Simulation summary

With PBE, we obtain for ScTaRu2Si2 (Pmn21) a DOS within ~0.4 eV of EF of 0.537 states/eV per atom.
Calculations on an arsenic-on-silicon substitution (next to 1 Mo, 5 Si and 4 W) in ordered W0.75Mo0.25Si2 (Cmmm, No. 65) (1 in 24) with PBE yield a DOS within ~0.4 eV of EF of 0.161 states/eV per atom.
Calculations on Mo2W2TaN5 (P-6m2, No. 187) with PBE yield a DOS within ~0.4 eV of EF of 0.503 states/eV per atom, a shear modulus (VRH average) of 168.7 GPa, an isotropic Young's modulus in the Voigt–Reuss–Hill (VRH) scheme of 436.1 GPa, a c11 of 612.3 GPa, a c12 of 179.7 GPa and a c13 of 221.6 GPa.
Calculations on a boron-on-carbon substitution in hafnium indium carbide MAX phase (12.5% B) with r2SCAN yield a DOS within ~0.4 eV of EF of 0.278 states/eV per atom.
Calculations on a boron-on-carbon substitution (site 3 of 6) in NbSi5C6 (P3m1, No. 156) (4.17% B) with LDA yield a DOS within ~0.4 eV of EF of 0.169 states/eV per atom.
With r2SCAN, we obtain for cubic triniobium tin a DOS within ~0.4 eV of EF of 1.105 states/eV per atom and a highest Gamma-point phonon wavenumber of the calculated cell of 202.7 cm-1.
Calculations on Fe2CoNi2 (Imm2) with WC yield a DOS within ~0.4 eV of EF of 0.994 states/eV per atom, a spin polarisation of the electronic states near the Fermi level of -50.51 % and a maximum atom-resolved spin moment of 2.660 μB.
Calculations on ScTh (P4/mmm, No. 123) with PBEsol (remark: doubtful) yield a DOS within ~0.4 eV of EF of 1.316 states/eV per atom.
With PBE, we obtain for a phosphorus-on-arsenic substitution in pyrite-type palladium diarsenide (1 in 16) a DOS within ~0.4 eV of EF of 0.271 states/eV per atom.
Calculations on a tantalum-on-niobium substitution (6-fold site) in Nb3B2 (P4/mbm, No. 127) (1 in 18) with AM05 yield a DOS within ~0.4 eV of EF of 0.326 states/eV per atom.
Calculations on ordered Ga1.5Al0.5AsN (Pm, No. 6) with rSCAN yield a DOS within ~0.4 eV of EF of 0.041 states/eV per atom.
Calculations on a cadmium-on-aluminum substitution in Al2AgPd4Li (R-3m, No. 166) (25% Cd) with PBEsol (remark: doubtful) yield a DOS within ~0.4 eV of EF of 0.346 states/eV per atom.
Calculations on neutral antisite strontium on the tantalum sublattice in cubic perovskite TaSrO3 (Pm-3m, No. 221) (40-atom cell) with LAK (remark: doubtful) yield a DOS within ~0.4 eV of EF of 0.209 states/eV per atom.
Calculations on a neutral nitrogen-site vacancy (next to 3 Nb and 3 V) in NbV2N3 (P-6m2, No. 187) (24-atom cell) with PBE yield a DOS within ~0.4 eV of EF of 0.379 states/eV per atom.
With AM05, we obtain for neutral hydrogen in an interstitial position in Hf6O (P-31c, No. 163) (42-atom cell) a DOS within ~0.4 eV of EF of 0.606 states/eV per atom.
With rev-vdW-DF2, we obtain for L10 PdAu (P4/mmm) (remark: doubtful) a DOS within ~0.4 eV of EF of 0.711 states/eV per atom.
With PBEsol, we obtain for bcc tungsten a DOS within ~0.4 eV of EF of 0.484 states/eV per atom, an isotropically averaged Drude plasma energy of 7.489 eV and a mean ρ0 × λ over crystal directions of 8.371 10⁻¹⁶ Ω m². As measured, it has a plasma energy of 6.4 eV. As measured, W (Im-3m) has a product of resistivity and mean free path of 10.1 10⁻¹⁶ Ω m² (film, by Fuchs' model, Fuchs-Sondheimer fit of resistivity against thickness).
Calculations on InFe3C (Pm-3m, No. 221) with PBEsol yield a DOS within ~0.4 eV of EF of 1.018 states/eV per atom, a spin polarisation of the electronic states near the Fermi level of -38.88 % and a maximum atom-resolved spin moment of 1.151 μB.
With r2SCAN+rVV10, we obtain for a neutral sulfur-site vacancy (next to 3 Mo) in MoTiS4 (P-6m2, No. 187) (24-atom cell) a DOS within ~0.4 eV of EF of 0.287 states/eV per atom.
With GFN1-xTB (tight binding), we obtain for Si2CGe (R3m, No. 160) a DOS within ~0.4 eV of EF of 0.139 states/eV per atom.
With revPBE+SOC, we obtain for neutral antisite zirconium on the niobium sublattice in Nb3ZrB8 (P6/mmm, No. 191) (24-atom cell) a DOS within ~0.4 eV of EF of 0.283 states/eV per atom.
Calculations on a lead-on-copper substitution in CuCaP (P63/mmc, No. 194) (1 in 8) with PBE (remark: doubtful) yield a DOS within ~0.4 eV of EF of 0.205 states/eV per atom.
Calculations on SnCuAg2 (Pmn21, No. 31) with PBEsol yield a DOS within ~0.4 eV of EF of 0.260 states/eV per atom.
Calculations on a neutral Cu vacancy in AgCuAl (P3m1) (27-atom cell) with optB88-vdW (remark: doubtful: the k-mesh, or the interpolation on it, may be too coarse) yield a DOS within ~0.4 eV of EF of 0.314 states/eV per atom.
With optB88-vdW, we obtain for ordered PbGeS1.5Te1.5 (Cm, No. 8) a DOS within ~0.4 eV of EF of 0.436 states/eV per atom.
With PBEsol, we obtain for N substituting for O (next to 1 Ti and 2 V) in HfTiV2O8 (Immm) (12.5% N) a DOS within ~0.4 eV of EF of 0.254 states/eV per atom, a spin polarisation of the electronic states near the Fermi level of 73.15 %, a net spin magnetization integrated over the cell of 1 μB and a maximum atom-resolved spin moment of 0.761 μB.
With LDA, we obtain for C substituting for N in InGaNAs (R3m) (14.3% C) a DOS within ~0.4 eV of EF of 0.253 states/eV per atom.
With PBE, we obtain for hexagonal dinickel phosphide a DOS within ~0.4 eV of EF of 0.529 states/eV per atom.
Calculations on a germanium-on-carbon substitution (next to 6 Ta) in TiTa2C3 (C2/m, No. 12) (under -0.75% of biaxial strain in the (11-20) plane ({110} on the underlying cubic axes), 1 in 12) with r2SCAN+rVV10 yield a DOS within ~0.4 eV of EF of 0.289 states/eV per atom.
With PBE, we obtain for a neutral Co vacancy in V2CoNiSi2 (P-4m2) (24-atom cell) (remark: doubtful) a DOS within ~0.4 eV of EF of 0.667 states/eV per atom.
With PBEsol, we obtain for a chlorine-on-phosphorus substitution in FeLiP (P4/nmm, No. 129) (1 in 8) a DOS within ~0.4 eV of EF of 0.419 states/eV per atom.
With TPSS, we obtain for Cl substituting for C (site 3 of 4) in TiHfCN (Pm) (25% Cl) a DOS within ~0.4 eV of EF of 0.367 states/eV per atom.